{"formula": "CaHfCu2", "sg": "P4/mmm", "xc": "hybrid DFT (HSE06)", "remark": "without LO-TO splitting", "highest-frequency Γ mode without LO–TO splitting [1/cm]": 195}
{"formula": "BaAg2GeSSe3", "sg": "P1", "case": "-2% uniaxial strain along [100]", "xc": "hybrid DFT (HSE06)", "remark": "without LO-TO splitting", "highest-frequency Γ mode without LO–TO splitting [1/cm]": 388}
{"formula": "quartz-type GeO2", "case": "-3% (0001) biaxial strain", "xc": "rigid-ion Morse (force field)", "remark": "without LO-TO splitting", "highest-frequency Γ mode without LO–TO splitting [1/cm]": 1037, "lab value": "unstrained GeO2 (P3121): highest zone-centre phonon = 960 cm⁻¹ (Raman)"}
{"formula": "Ti4PAsBiSb", "sg": "P2/m, No. 10", "case": "-3% (001) biaxial strain", "xc": "DFT (PBEsol)", "remark": "without LO-TO splitting", "highest-frequency Γ mode without LO–TO splitting [1/cm]": 462}
{"formula": "Cd2Zn3Se3Te2", "sg": "R3m", "case": "+0.5% biaxial strain in the (11-20) plane", "xc": "DFT (PBEsol)", "remark": "without LO-TO splitting", "highest-frequency Γ mode without LO–TO splitting [1/cm]": 225}
{"formula": "PbGe4C", "sg": "I-4m2, No. 119", "case": "at 3 GPa", "xc": "hybrid DFT (HSE06)", "remark": "without LO-TO splitting", "highest-frequency Γ mode without LO–TO splitting [1/cm]": 496}
{"formula": "Mg2CdZn2Se5", "sg": "R3m", "case": "on the lattice of Mg2CdZn2S5", "xc": "PET-OMat-S (machine-learned potential)", "remark": "without LO-TO splitting", "highest-frequency Γ mode without LO–TO splitting [1/cm]": 375}
{"formula": "Zr4Ta4AgAu3", "sg": "I4mm", "xc": "EAM (force field)", "remark": "doubtful: it relaxed to a cell whose proportions differ from the given one's by over 8%; without LO-TO splitting", "highest-frequency Γ mode without LO–TO splitting [1/cm]": 178}
{"formula": "Ti2NiAl3", "sg": "R-3m, No. 166", "case": "cell parameters taken from Ti2PdAl3", "xc": "HISS", "remark": "doubtful: a missing or small moment may come from starting with too little spin, or none; without LO-TO splitting", "highest-frequency Γ mode without LO–TO splitting [1/cm]": 504}
{"formula": "NaCl-type GaTe", "xc": "DFT (PBEsol)", "remark": "without LO-TO splitting", "highest-frequency Γ mode without LO–TO splitting [1/cm]": 94, "lab value": "GaTe (C2/m): highest zone-centre phonon = 284 cm⁻¹ (Raman scattering)"}
{"formula": "CaAgZn2", "sg": "R-3m, No. 166", "xc": "PET-OMat-S (machine-learned potential)", "remark": "without LO-TO splitting", "highest-frequency Γ mode without LO–TO splitting [1/cm]": 182}
{"formula": "Ti5Zn", "sg": "P4/mmm, No. 123", "xc": "DFT (PBEsol)", "remark": "without LO-TO splitting", "highest-frequency Γ mode without LO–TO splitting [1/cm]": 248}
{"formula": "ordered Si0.5Ge0.5", "sg": "P3m1, No. 156", "case": "+3% (0001) biaxial strain", "xc": "GFN1-xTB (tight binding)", "remark": "without LO-TO splitting", "highest-frequency Γ mode without LO–TO splitting [1/cm]": 323, "lab value": "Si0.5Ge0.5 (diamond-type random alloy, Fd-3m): highest zone-centre phonon = 490 cm⁻¹ (film, 300 K, Raman scattering)"}
{"formula": "MgHg2Be2S5", "sg": "Imm2", "xc": "hybrid DFT (HSE06)", "remark": "without LO-TO splitting", "highest-frequency Γ mode without LO–TO splitting [1/cm]": 568}
{"formula": "ZnTl2SnSb4", "sg": "I-42m, No. 121", "xc": "DFT (PBEsol)", "remark": "without LO-TO splitting", "highest-frequency Γ mode without LO–TO splitting [1/cm]": 182}
{"formula": "Ga4Al3NAs6", "sg": "R3m, No. 160", "xc": "PET-MAD-S 1.6 (machine-learned potential)", "remark": "without LO-TO splitting", "highest-frequency Γ mode without LO–TO splitting [1/cm]": 602}
{"formula": "Zn5S3Te2", "sg": "C2", "case": "+3% uniaxial strain along [010], other dimensions held", "xc": "Stillinger-Weber (force field)", "remark": "without LO-TO splitting", "highest-frequency Γ mode without LO–TO splitting [1/cm]": 427}
{"formula": "PbSnSSe", "sg": "R3m, No. 160", "xc": "N12", "remark": "without LO-TO splitting", "highest-frequency Γ mode without LO–TO splitting [1/cm]": 221}
{"formula": "Ni2CuIn", "sg": "P4/mmm, No. 123", "xc": "DFT-LDA", "remark": "without LO-TO splitting", "highest-frequency Γ mode without LO–TO splitting [1/cm]": 261}
{"formula": "Hf3ZrN", "sg": "Pm-3m, No. 221", "xc": "DFT-LDA", "remark": "without LO-TO splitting", "highest-frequency Γ mode without LO–TO splitting [1/cm]": 519}
{"formula": "Ba3PtO4", "sg": "I4/mmm, No. 139", "case": "+1% (001) biaxial strain", "xc": "PET-OMat-S+D3(BJ) (machine-learned potential)", "remark": "without LO-TO splitting", "highest-frequency Γ mode without LO–TO splitting [1/cm]": 585}
{"formula": "Mo2Si", "sg": "I4/mcm, No. 140", "xc": "SevenNet-l3i5 (machine-learned potential)", "remark": "without LO-TO splitting", "highest-frequency Γ mode without LO–TO splitting [1/cm]": 427}
{"formula": "AgCd2InS4", "sg": "I-42m, No. 121", "case": "-1.5% (001) biaxial strain", "xc": "PET-OMat-S (machine-learned potential)", "remark": "without LO-TO splitting", "highest-frequency Γ mode without LO–TO splitting [1/cm]": 296}
{"formula": "Sb4AlNAs4", "sg": "I-4, No. 82", "xc": "DFT (r2SCAN)", "remark": "without LO-TO splitting", "highest-frequency Γ mode without LO–TO splitting [1/cm]": 390}